First-principles data

Crystal; Space group; System; Functional; Remark; Result; expt.
In4Se3S2; C2/m; -; DFT-PBEsol; -; atomic volume 24.1 A^3/atom; -
Ni3Sn; Fm-3m; -; RPA@r2SCAN; doubtful: it includes the strain energy of another functional's geometry; formation energy from the elements -0.19 eV atom⁻¹; Ni3Sn (P63/mmc): formation enthalpy -93.8 kJ/mol
BaSrRhGe; R3m; -1% biaxial strain in the (0001) plane; DFT-PBEsol; -; atomic volume 33.4 A^3/atom; -
ReFeGe; P63/mmc; -; PBEsol+DMFT; -; "long-time d-shell moment in the paramagnet (maximum over sites) 0.936 μ_B; largest unscreened (instantaneous) d-shell local moment 1.956 μ_B; mass enhancement m*/m 1.721"; -
CoFeAl; I4mm; -; DFT-PBEsol; -; μ_orb of the most magnetic element 0.045 μ_B; -
Ag2AlGaTe4; Pc; -; DFT-PBEsol; -; atomic volume 29.8 A^3/atom; -
D019 WCo3; P63/mmc; -; DFT-HSE06; -; net magnetic moment μ 0.64 μB per atom; -
NbPt2S4Se2; C2/m; at 4.5 GPa; rev-vdW-DF2; -; average DOS within approximately ±0.2 eV of the Fermi level 0.507 states/eV per atom; -
Cu2Ge; P4/nmm; -; TM; -; average DOS within approximately ±0.2 eV of the Fermi level 0.346 states/eV per atom; -
Li2CrCl4; C2/m; -; DFT-r2SCAN; -; net magnetic moment μ 0.00 μB per atom; -
C4H11NO2S; Pmn21; -; HSE06+D3; -; "theoretical lowest direct bandgap 8.096 eV; reciprocal of the direction-averaged inverse hole effective mass 1.469 mₑ"; -
LiNbS2; P-6m2; -; vdW-DF-C09; -; "elastic stiffness constant C13 34.89 GPa; elastic stiffness constant C33 172.3 GPa; elastic stiffness constant C44 7.60 GPa; Poisson's ratio (Voigt–Reuss–Hill average) 0.339"; -
In3Ga5P7Sb; Pm; -; LAK; doubtful: the gap is so narrow that the bands may be inverted; electron effective mass m* 0.13 mₑ; -
LaGa2; P6/mmm; +2% uniaxial strain along [1-100]; DFT (LDA); -; atomic volume 22.8 A^3/atom; unstrained LaGa2 (P6/mmm): volume 23.79 Å³/atom (diffraction)
Ruddlesden-Popper Sr2SnO4; I4/mmm; -; DFT-HSE06; -; atomic volume 14.8 A^3/atom; -
Ba2SrRuS6; I4/m; at 1.5 GPa; DFT-PBEsol; -; "lattice constant a 6.424 Å; length of lattice vector c 11.39 Å; crystallographic density Dx 4.633 g cm⁻³; mean NN distance 2.518 Å; d_min(Sr–first shell) 2.772 Å; maximum first-shell bond length around strontium 3.142 Å"; -